Computed values

With r2SCAN, we obtain for PbSrZrSnO6 (F-43m, cubic) (using the BaSrZrSnO6 cell parameters) an avg. NN distance rNN of 2.229 Å and an average distance from the Pb site to its 12 nearest neighbors of 2.924 Å.
Experiment gives unstrained SiO2 (P42/mnm) an optical gap of 8.75 eV (single crystal, 290 K, optical absorption threshold). Calculations on quartz (SiO2) (P3_121, trigonal) (ε_biax = -3% in the (0001) plane, all other strains zero) with HSE06 yield a theoretical minimum direct energy gap of 8.110 eV.
With PBEsol, we obtain for cobalt nickel selenide (CoNiSe2) (P-3m1, trigonal) a V/N of 14.4 Å³ per atom.
Calculations on lithium niobium bismuth oxide (Li2NbBiO6) (R3, rhombohedral) (R3-ordered, unlike-pair fraction 50%) with PBEsol yield a heat of formation of -1.84 eV/atom.
Calculations on PbSi4C5 (P3m1) with PBE yield a theoretical minimum direct energy gap of 1.018 eV.
Calculations on Co3Pt2Ni3 intermetallic (Pm, monoclinic) (uniaxial strain ε = +3% along [010]) with PBEsol yield an average DOS within approximately ±0.2 eV of the Fermi level of 1.208 states/eV per atom, an electron spin polarization in an energy window around EF of -71.46 %, a highest spin magnetic moment among all atomic sites of 1.808 μB, an elastic strain energy of 9.829 meV per atom and a σ_uniaxial (tensile > 0) of 8.044 GPa.
Calculations on magnesium gold bismuth antimonide (Mg4AuBi2Sb3) (Pm, monoclinic) (under uniaxial strain of +2.4% in the [100] direction, other dimensions fixed) with PBE yield an avg. NN distance rNN of 2.837 Å, a minimum first-shell coordination distance d_min of Au of 2.655 Å and a maximum distance from Au to its first-shell neighbors of 2.766 Å.
Calculations on a sheet of As2Te3 (-0.75% uniaxial strain along the shortest lattice vector) with PET-MAD-S 1.6+D3(BJ) (machine-learned potential) yield a lowest zone-center optical phonon frequency (negative if imaginary) of 23.12 cm-1.